First-principles data

- PbCaSn2O6 (space group P4/mmm): GGA-PBE lattice parameter a 4.095 Å, cell parameter along the c axis 8.194 Å, density 7.017 g/cm^3, average nearest-neighbor distance 2.208 Å, distance from tin to the closest atom in its first coordination shell 2.027 Å, longest Sn bond length in the first coordination shell 2.070 Å
- Ba2Pd4PAs3 (space group P4mm), +1% biaxial strain in the (110) plane: GGA-PBE lattice parameter a 4.371 Å, cell parameter along the c axis 11.81 Å, density 7.037 g/cm^3, average nearest-neighbor distance 2.707 Å, distance from phosphorus to the closest atom in its first coordination shell 2.449 Å, longest P bond length in the first coordination shell 2.537 Å
- Laves phase CsBi2 (space group Fd-3m): r²SCAN lattice parameter a 9.790 Å, density 7.800 g/cm^3, average nearest-neighbor distance 3.660 Å; vs expt.: a = 9.76 Å (C15 Cu2Mg type)
- V2Mn2O3F9 (space group P1): PBE+U lattice parameter a 5.238 Å, unit-cell parameter b 5.253 Å, cell parameter along the c axis 9.452 Å
- La2ScAl3O9 (space group Cmmm), at 3 GPa: GGA-PBEsol lattice parameter a 5.247 Å, unit-cell parameter b 15.68 Å, cell parameter along the c axis 3.705 Å, density 5.970 g/cm^3, average nearest-neighbor distance 1.988 Å, average distance from the Sc site to its 12 nearest neighbors 2.575 Å
- RuO4 (ruthenium tetroxide) (space group C2/c), uniaxial [001] strain of -0.8%: r²SCAN+D3(BJ) lattice parameter a 9.148 Å, unit-cell parameter b 4.313 Å, cell parameter along the c axis 8.205 Å, density 3.782 g/cm^3, average nearest-neighbor distance 1.688 Å, distance from oxygen to the closest atom in its first coordination shell 1.688 Å; vs expt.: unstrained RuO4 (monoclinic, C2/c): density 3.29 g/cm³ (298 K)
- α-bismuth monoiodide: rev-vdW-DF2 lattice parameter a 14.54 Å, unit-cell parameter b 4.402 Å, cell parameter along the c axis 20.13 Å, density 6.937 g/cm^3, average nearest-neighbor distance 3.100 Å, lattice parameter β (conventional cell) 92.76 deg
- Mn2HgF6 (space group P42/mnm): PBE+U lattice parameter a 5.090 Å, cell parameter along the c axis 10.39 Å
- Ba3CdV2O9 (space group P-3m1): PBE+U lattice parameter a 5.775 Å, cell parameter along the c axis 7.189 Å
- In2Al2As2SbP (space group Pm): GGA-PBE lattice parameter a 6.012 Å, unit-cell parameter b 4.251 Å, cell parameter along the c axis 8.510 Å, density 4.476 g/cm^3, average nearest-neighbor distance 2.524 Å, lattice parameter β (conventional cell) 90.31 deg
- Ni20B6Sn3 (space group Fm-3m), uniaxial [111] strain of +3%: r²SCAN lattice parameter a 10.63 Å, density 8.834 g/cm^3, average nearest-neighbor distance 2.137 Å, distance from nickel to the closest atom in its first coordination shell 2.061 Å, longest Ni bond length in the first coordination shell 2.157 Å, average strain perpendicular to the loading direction -0.916 %; vs expt.: unstrained Ni20B6Sn3 (Fm-3m): a = 10.598 Å (diffraction)
- GeSi3O8 (space group P2/m), uniaxial [100] strain of -1.6%: GGA-PBEsol lattice parameter a 4.179 Å, unit-cell parameter b 2.740 Å, cell parameter along the c axis 8.579 Å, density 4.816 g/cm^3, average nearest-neighbor distance 1.791 Å, distance from germanium to the closest atom in its first coordination shell 1.843 Å